Simulation summary

Formula, Symmetry, System, Theory, Remark, Result, lab value
chalcopyrite ZnSiAs2, -, "Mg(Zn), site fraction 1/10", PBEsol, -, computed largest gap near EF 1.047 eV; computed electronic gap between occupied and empty levels 1.047 eV, "undoped ZnSiAs2 (chalcopyrite, I-42d): band gap = 1.7 eV (298 K)"
AlAgGeSe4, I-4, "Cl(Se), site fraction 1/20", HSE06, -, computed largest gap near EF 1.091 eV; computed electronic gap between occupied and empty levels 1.091 eV; total spin magnetic moment of the cell 1 Bohr magnetons; maximum atom-resolved spin moment 0.245 Bohr magnetons, undoped AlAgGeSe4 (phase not stated): band gap = 2.02 eV
chalcopyrite InAgTe2, -, "Fe(Ag), site fraction 1/8", HSE06, doubtful, computed largest gap near EF 0.473 eV, undoped InAgTe2 (I-42d): band gap = 1.03 eV
AuRbC2, P4/mmm, -, HSE06, -, computed largest gap near EF 3.069 eV; computed electronic gap between occupied and empty levels 3.069 eV, -
SrSeO3, Pnma, "Sb(Se), dopant: Sb, 12.5%", HSE06, -, computed largest gap near EF 2.571 eV; computed electronic gap between occupied and empty levels 1.323 eV; total spin magnetic moment of the cell 1 Bohr magnetons; maximum atom-resolved spin moment 0.234 Bohr magnetons, -
La2NbO5, I4/m, "neutral O vacancy (next to 1 Nb), 32-atom cell", r2SCAN, -, computed largest gap near EF 0.911 eV; computed electronic gap between occupied and empty levels 0.000 eV, -
Cs2SrMgBi2, P-4m2, -, r2SCAN+D4, -, computed largest gap near EF 0.966 eV; computed electronic gap between occupied and empty levels 0.966 eV, -
Ac2MnO2Se2, P-1, "neutral O interstitial, 28-atom cell", HSE06, -, computed largest gap near EF 2.717 eV; computed electronic gap between occupied and empty levels 2.717 eV; total spin magnetic moment of the cell 0.000 Bohr magnetons; maximum atom-resolved spin moment 4.231 Bohr magnetons, -
CuBSSe, Cc, -, r2SCAN, -, computed largest gap near EF 1.649 eV; computed electronic gap between occupied and empty levels 1.649 eV, -
InN, F-43m, "Te(In), site fraction 1/16", HSE06, -, computed largest gap near EF 0.879 eV; computed electronic gap between occupied and empty levels 0.000 eV, "undoped InN (zincblende, F-43m): band gap = 0.61 eV (direct)"
In2GaAlO6, P1, "neutral O interstitial, 30-atom cell", PBEsol, doubtful: it relaxed to a cell whose proportions differ from the given one's by over 8%, computed largest gap near EF 1.507 eV; computed electronic gap between occupied and empty levels 1.507 eV, -
CdMg3O4, Pmn21, "Na(Mg) (site 2 of 2), site fraction 1/12", HSE06, -, computed largest gap near EF 2.376 eV; computed electronic gap between occupied and empty levels 1.073 eV; total spin magnetic moment of the cell 1 Bohr magnetons; maximum atom-resolved spin moment 0.750 Bohr magnetons, -